Computed values

[r²SCAN+rVV10] LaI2Cl (space group Cmcm): crystallographic density Dx = 4.89 g/cm^3, energy relative to competing phases = 29 meV atom⁻¹, cohesive energy of the solid = 4.23 eV per atom
[r²SCAN, harmonic] CsNb4O10 (space group P-1, #2): min. optical phonon freq. at Γ (DFT-r2SCAN, neg. if imag.) = 41 cm⁻¹, r2SCAN maximum zone-center phonon frequency without the nonanalytic correction = 953 cm⁻¹, lowest cell-doubling phonon frequency (r2SCAN, negative if imaginary) = 14 cm⁻¹, frequency of the most unstable phonon mode from r2SCAN (negative, or 0 if all modes are stable) = 0 cm⁻¹, highest lattice vibrational frequency from the r2SCAN meta-GGA = 953 cm⁻¹, phonon DOS centroid (r2SCAN) = 344 cm⁻¹
[r²SCAN+U] K9Ni5Sn5O19 (space group P1): formation enthalpy = -1.66 eV per atom
[G0W0 with spin-orbit coupling] H6Li2N2Te (space group P-3m1, #164): calculated electronic band gap = 2.71 eV
[r2SCAN meta-GGA] titanium(IV) nitride (space group P-3m1, #164): volume = 9.5 A^3/atom
[HSE06+D3] molybdenum diselenide (space group P-6m2, #187): calculated electronic band gap = 1.67 eV [measured: MoSe2 (P-6m2): optical gap = 1.63 eV (film, 1 layer, 8 K, photoluminescence)]
[r2SCAN meta-GGA] B4C2LaTh (space group Pbam, #55): magnetic moment = 0.00 μ_B/atom
[r2SCAN meta-GGA] B2F14TaY (space group P422, #89): crystallographic density Dx = 3.02 g/cm^3, energy relative to competing phases = 56 meV atom⁻¹, cohesive energy of the solid = 5.50 eV per atom
[r2SCAN meta-GGA] SSi3Ti2 (space group Cmcm, #63): formation enthalpy = -0.80 eV per atom
[r2SCAN meta-GGA] Ni6PtSb (space group Fm-3m, #225): volume = 12.3 A^3/atom
[HSE06 hybrid DFT] H3INa2O6 (space group R3, #146): calculated electronic band gap = 4.65 eV
[HSE06 hybrid DFT] CuDyO2 (space group P63/mmc, #194) (remark: 4f levels left out): calculated lowest direct bandgap = 4.04 eV, calculated E_gap with SO coupling = 3.91 eV